At the GGA-PBEsol level, CdPd<sub>5</sub>AlGa (I4mm, #107) shows a volume of 14.8 Å³/atom.

According to WC, Mg<sub>5</sub>Pd<sub>4</sub>Ni (P4/mmm, #123) has a calculated band gap of 0.00 eV.

According to rev-vdW-DF2, HfTiVTe<sub>6</sub> (P3m1, #156) (-1.6% equibiaxial strain in (0001)) has a volume of 26.5 Å³/atom.

According to GGA-PBEsol, RuZrNbN<sub>2</sub> (R3m, #160) has an energy of formation of -0.92 eV/atom.

At the HSE level, Cd<sub>2</sub>Ge<sub>2</sub>Sb<sub>3</sub>P (C2, #5) shows a mean electron mass of 0.03 m_e.

According to WC, Ca<sub>3</sub>Fe<sub>2</sub>O<sub>5</sub>Br<sub>2</sub> (I4/mmm, #139) (at the lattice parameters of Ca<sub>3</sub>Fe<sub>2</sub>O<sub>5</sub>Cl<sub>2</sub>) has a net moment of 0.63 μB/atom.

According to DFT-LDA, Hf<sub>2</sub>WSe<sub>3</sub>Te<sub>3</sub> (P3m1, #156) has a volume of 24.1 Å³/atom.

At the r²SCAN level, ZrTiSn<sub>2</sub>S<sub>8</sub> (C2/m, #12) shows a volume of 22.9 Å³/atom.

According to DD-r2SCANH, Li3AuCl4 (R3m) has a calculated smallest direct gap of 4.530 eV.

According to PBEsol+D3, Ca4Cd2As2BiSb (Cm) has a mean electron mass of 0.09 m_e.

According to M06-SX, black orthorhombic CsPbI<sub>3</sub> (+1.5% (001) biaxial strain, out-of-plane dimension fixed) has a calculated band gap of 3.44 eV.

According to HSE, Pd<sub>2</sub>Ni<sub>3</sub>GeSi<sub>3</sub> (Amm2, #38) (shear strain of +3.6% between the [010] and [100] directions) has a calculated band gap of 0.00 eV.

According to HSE, M-Nb2O5 (I4/mmm) (+2% uniaxial strain along [110]) has a calculated smallest direct gap of 3.553 eV, an energy relative to the unstrained cell of 4.354 meV/atom and a uniaxial stress, positive in tension of 4.612 GPa. Experiment gives unstrained Nb2O5 (orthorhombic T-phase, Pbam) a band gap of 3.42 eV (powder, UV-vis spectroscopy).

According to HSE, PdTeO<sub>3</sub> (P2<sub>1</sub>/m, #11) has a calculated smallest direct gap of 2.425 eV and a median energy of the optical transitions of 7.085 eV.

At the SevenNet-0 (machine-learned potential) level, RuTi<sub>2</sub>NbN<sub>4</sub> (R3m, #160) shows a lowest optical phonon at the zone centre (negative if imaginary) of -46.61 cm⁻¹.

According to HSE, Ba<sub>2</sub>Sr<sub>2</sub>Se<sub>3</sub>Te (I4/mmm, #139) (at 6 GPa) has a calculated band gap of 2.30 eV.